Simulation summary

rhombohedral YAgS₂ (R3m)
functional: HSE06+D3
computed direct band gap: 3.42 eV
density: 4.77 g/cm3
energy relative to competing phases: 58 meV atom⁻¹

monoclinic MnPdO₄ (P2₁/c)
functional: derived from displacements and Berry phases for the dielectric response (r²SCAN)
wavenumber of the lowest infrared-active vibration: 199 cm⁻¹

triclinic Pb₄La₂O₇ (P1̄)
functional: DFT-r2SCAN
high-frequency dielectric constant ε∞ (r2SCAN): 5.16

kyawthuite (bismuth antimonate)
functional: r²SCAN, from the elastic constants
vL (polycrystal): 4.72 km/s
vt (polycrystal): 2.78 km/s
Debye temperature θD calculated from elastic constants: 376 K

triclinic Ag₂CdSiTe₃Se (P1)
functional: r²SCAN+rVV10
shear modulus: 13 GPa
E-modulus: 36 GPa

Ta2Be (I4/mcm), (301) surface
functional: DFT-r2SCAN
surface formation energy: 3.12 J m-2

cubic Zr₃SnO₈ (P4̄3m)
functional: DFT-r2SCAN
r2SCAN Boltzmann-transport lattice thermal conductivity κl along the best-conducting direction at 300 K: 4.08 W/m·K

Fe5Ir3 (P4/mmm)
functional: DFT-r2SCAN
V/N: 13.2 Å^3/atom

orthorhombic Ca₃ZnO (Imma)
functional: DFT-r2SCAN
enthalpy of formation: -1.34 eV/atom

grattarolaite (Fe3O3(PO4)) (R3m)
functional: DFT-r2SCAN
shear modulus: 54 GPa
E-modulus: 144 GPa

tetragonal CuGaSiSe₄ (I4̄)
functional: DFT-r2SCAN
r2SCAN Boltzmann-transport lattice thermal conductivity κl along the best-conducting direction at 300 K: 8.98 W/m·K
lattice thermal conductivity enhancement on isotopic purification at 300 K (r2SCAN): 1.78 %

orthorhombic ordered W₀.₅Mo₀.₅B (Amm2)
functional: Eliashberg theory (on r²SCAN's linear response, with PBEsol's spin-orbit correction)
clean-limit coherence length (r2SCAN, with any SOC correction): 113 nm
product λ⟨ω²⟩ of EPC constant and mean square phonon frequency in r2SCAN, with any SOC correction: 869 meV²
Allen–Dynes logarithmic average frequency: 27.0 meV

cubic KRh₄Sb₁₂(310) slab (Im3̄)
functional: DFT-r2SCAN
surface formation energy: 0.82 J m-2

tetragonal LaCoGe (P4/nmm)
functional: DFT-r2SCAN
V/N: 21.2 Å^3/atom
lab value: volume = 20.60 Å³/atom (diffraction)

hexagonal ErMn₆Sn₆(101̄0) slab (P6/mmm)
functional: DFT-r2SCAN
surface formation energy: 0.94 J m-2

tetragonal WZnAl₂ (I4̄m2)
functional: DFT-r2SCAN
enthalpy of formation: -0.12 eV/atom

In2Te2S (R3m)
functional: r²SCAN+rVV10
density: 5.52 g/cm3
energy relative to competing phases: 47 meV atom⁻¹
cohesion energy: 3.17 eV/atom

ordered scheelite-type bismuth iron molybdate
functional: r²SCAN+U
highest magnetic moment on any atom: 3.85 Bohr magnetons
magnetisation μ0M: 0.00 T
lowest energy among non-FM spin configurations, referenced to FM: -4 meV per magnetic atom

monoclinic Ag₂CdSiTeSe₃ (Cm)
functional: ensemble Monte Carlo (on r²SCAN's valleys corrected by HSE06)
electron ⟨v⟩ over the first 50 nm travelled at F = 100 kV/cm: 3.65 10⁷ cm/s
v_drift (electrons, F = 100 kV/cm): 0.80 10⁷ cm/s

orthorhombic hafnium dioxide(110) slab (Pbcn)
functional: DFT-r2SCAN
surface formation energy: 1.56 J m-2

orthorhombic CaNi₃Zn₂ (Cmmm), spin-orbit: if heavy
functional: DFT-r2SCAN
ρph(300 K) along the best-conducting direction (r2SCAN, SOC-corrected where applicable): 11.20 μΩ cm
ρ_max/ρ_min over directions (r2SCAN, SOC-corrected where applicable): 1.52
Ziman resistivity ρe-ph at T = 77 K (r²SCAN plus SOC correction, if any): 2.01 μΩ cm
phonon-limited TCR at 300 K (r2SCAN, including any SOC correction): 0.364 % per K
Drude scattering time τ at 300 K: 23.6 fs
r2SCAN plasma frequency: 3.96 eV

chalcopyrite BeSnAs₂(211) slab (I4̄2d)
functional: r²SCAN+rVV10
surface formation energy: 1.02 J m-2

orthorhombic RbV(HPO₃)₂ (Cmc2₁)
functional: r²SCAN+U
enthalpy of formation: -2.10 eV/atom

NaLiS (P4/nmm)
functional: DFT-r2SCAN
shear modulus: 26 GPa
E-modulus: 64 GPa

monoclinic Cu₂CdGeTeS₃ (Cm), temperature: 600, bands: hse06, doping: 19
functional: r²SCAN's bands fitted to HSE06's (with spin-orbit coupling)
bandgap of the input band structure (HSE06 with spin-orbit coupling, negative if the bands overlap): 1.21 eV

trigonal BaInGeF (P3m1), temperature: 300, grain: 20, mass of: F, mass: 1.0
functional: Boltzmann equation in r²SCAN, with F's mass set to 1
orientation-averaged phonon thermal conductivity at 300 K from the Boltzmann transport equation using r²SCAN and a modified mass for one element: 1.99 W/m·K
phonon thermal conductivity κph in the highest-κ direction at 300 K, from the Boltzmann equation with r2SCAN and a modified mass for one element: 2.43 W/m·K
lattice thermal conductivity along the least conductive direction at 300 K (BTE, r2SCAN, one element's atomic mass modified): 1.12 W/m·K
ratio of κph along the most conductive direction to that along the least conductive at 300 K with one element assigned a different mass (Boltzmann transport, r²SCAN meta-GGA): 2.16
r2SCAN BTE isotope-pure κph at T = 300 K, averaged over directions, with one element assigned a different mass: 2.02 W/m·K
average phonon linewidth-to-frequency ratio at 300 K from the r2SCAN Boltzmann transport equation with the mass of one element modified: 6.49 %

Zr3N4 (Pnma)
functional: a calculation of effective masses (r²SCAN on HSE06's structure, without spin-orbit coupling)
energy separation to the next band at the valence band maximum: 0.32 eV

monoclinic Cu₂ZnGeSe₂S₂ (C2)
functional: DFT-HSE06
computed direct band gap: 1.22 eV
lab value: Cu2ZnGeSe2S2 (alloy, I-4): band gap = 1.69 eV (film, external quantum efficiency edge)

spinel CdSc₂S₄
functional: ensemble Monte Carlo (on r²SCAN's valleys corrected by HSE06)
electron drift velocity reduction from E_peak to 2E_peak: 32 %
maximum electron drift velocity: 1.592 10⁷ cm/s
field required for 90% of maximum electron velocity: 120 kV/cm
electron mobility parallel to the electric field (Monte Carlo): 230 cm² V⁻¹ s⁻¹
threshold field Eth for peak electron velocity: 150 kV/cm
average carrier energy for electrons under a 100 kV/cm applied field: 0.108 eV

La4MgTi3O12 (P-1)
functional: DFT-r2SCAN
density: 6.17 g/cm3
energy relative to competing phases: -1 meV atom⁻¹
cohesion energy: 6.82 eV/atom
DOS at the Fermi level: 0.15 per eV per atom

tetragonal LiBeP (P4/nmm), bands: hse06, direction: fastest, kelvin: 300, field: 100, length: 50, screening: 0.0171
functional: ensemble Monte Carlo (on r²SCAN's valleys corrected by HSE06, with an input set by hand)
remark: with an input chosen by hand
electron ⟨v⟩ over the first 50 nm travelled at F = 100 kV/cm: 2.33 10⁷ cm/s
electron mobility parallel to the electric field (Monte Carlo): 1300 cm² V⁻¹ s⁻¹

rhombohedral ordered Mg₀.₅Cd₀.₅O (R3̄m)
functional: DFT-HSE06
computed Eg: 2.93 eV